Simulation summary

Within PET-OMat-S (machine-learned potential), wurtzite AlAs in P63mc (on the lattice of GaAs) is found to have a lowest zone-center optical phonon frequency (negative if imaginary) of 75.79 cm⁻¹.

In₄Ga₃AlN₈ in P3m1 ((112̄0) plane strained biaxially by -1%) was studied in DFT (r2SCAN), where its cell volume per atom equals 13.2 Å³ per atom.

ScBN2 in Amm2 was studied in DFT (PBEsol), where its cell volume per atom equals 9.7 Å³ per atom.

Within DFT (r2SCAN), Pb₃WO₅BrCl in Cmcm ((010) plane strained biaxially by -3%) is found to have a directionally averaged hole effective mass (harmonic mean) of 0.762 m₀ and an average in-plane stress (σxx + σyy)/2 (tensile > 0) of -2.942 GPa.

SiSn in P6₃mc was studied in DFT (PBEsol), where its cell parameter a equals 4.225 Å, its lattice parameter c equals 6.964 Å, its theoretical density equals 4.529 g/cm3 and its mean nearest-neighbour distance equals 2.592 Å.

CoRu3Ni2Si3 in I-4m2 was studied in DFT (PBEsol), where its cell volume per atom equals 13.5 Å³ per atom.

SbAgSn₂Bi₂ in P6̄m2 was studied in DFT (PBE), where its calculated bandgap equals 0.00 eV.

Cs2AuInI6 in Pmn21 was studied in PBE+D3, where its calculated bandgap equals 0.34 eV.

cubic barium titanate in Pm3̄m ((001) plane strained biaxially by +2%) was studied in GW (G₀W₀@PBE), where its calculated bandgap equals 2.82 eV. Measurements on unstrained BaTiO3 (Pm-3m) find a band gap of 3.41 eV (thermal gap from high-temperature equilibrium conductivity (above 600 C), conductivity minimum vs PO2).

Cs2LiYF6 in Fm-3m was studied in rev-vdW-DF2 (remark: doubtful), where its directionally averaged hole effective mass (harmonic mean) equals 1.553 m₀.

WRe₇ in Pmmm (uniaxial [100] strain of +1.5%) was studied in EAM (force field), where its cell volume per atom equals 15.0 Å³ per atom.

Within DFT (PBE), a nanosheet of Bi₄S₃Se₃ is found to have a formation energy from the elements of -0.32 eV per atom.

Within PET-OMAD-S (machine-learned potential), TaCu in P4/mmm is found to have a c44 of 98.70 GPa, a Poisson's ratio (Voigt–Reuss–Hill average) of 0.338, a polycrystalline longitudinal sound velocity of 4.323 km s⁻¹, a vt (polycrystal) of 2.138 km s⁻¹ and a Debye temperature from elastic constants of 293.1 K.

Within PET-MAD-S 1.6 (machine-learned potential), AgBaBi in P6̄m2 is found to have a lowest zone-center optical phonon frequency (negative if imaginary) of 52.57 cm⁻¹.

C40 chromium disilicide in P6₂22 was studied in DFT (PBE), where its cell parameter a equals 4.406 Å, its lattice parameter c equals 6.361 Å, its theoretical density equals 5.040 g/cm3 and its mean nearest-neighbour distance equals 2.472 Å. Measurements on it find a = 4.431, c = 6.364 Å (single crystal, XRD) and a density of 4.978 g/cm³ (X-ray).

bismuth triiodide in C2/m was studied in PBE+D3(BJ), where its theoretical density equals 5.749 g/cm3, its mean nearest-neighbour distance equals 3.090 Å, its cell parameter a equals 7.516 Å, its b lattice parameter equals 13.02 Å, its lattice parameter c equals 7.390 Å and its β (conventional cell) equals 109.5 deg. When BiI3 (hexagonal, R-3) is measured, the density is 5.778 g/cm³ (288 K).

SnCdGe₂P₄ in Cm was studied in PET-OMat-S (machine-learned potential), where its GH equals 17.73 GPa and its modulus of elasticity (Hill average) equals 45.93 GPa.

Ba₂Hf₂As₃Br₃ in P6̄m2 was studied in PET-OMat-S (machine-learned potential) (remark: without LO-TO splitting), where its highest optical phonon frequency at Γ equals 230 cm⁻¹.

Within DFT (LDA), SnBrI in P3m1 (lattice parameters set to PbBrI values) is found to have a B0 of 16 GPa.

Within DFT (PBEsol), Fe2CoPd in Cmmm is found to have a theoretical density of 9.492 g/cm3, a mean nearest-neighbour distance of 2.569 Å, a cell parameter a of 5.189 Å, a lattice parameter c of 2.599 Å and an average of the 12 shortest interatomic distances from the Pd site of 2.578 Å.

Within AM05, Ni2AgCuAl2 in Amm2 (+3.6% biaxial strain in the (001) plane) is found to have a cell volume per atom of 15.7 Å³ per atom.

Within revTPSS, FeTe in P63/mmc (on the lattice of MnTe) is found to have a total magnetic moment per atom of 0.00 μ_B/atom.

ScInN₂ in P4/mmm was studied in hybrid DFT (HSE06), where its calculated bandgap equals 1.03 eV.

Within DFT (LDA), tetragonal rutile tin dioxide (8 GPa) is found to have a cell volume per atom of 11.5 Å³ per atom. In the lab, SnO2 (P42/mnm) at ambient pressure shows a volume of 11.91 Å³/atom (diffraction).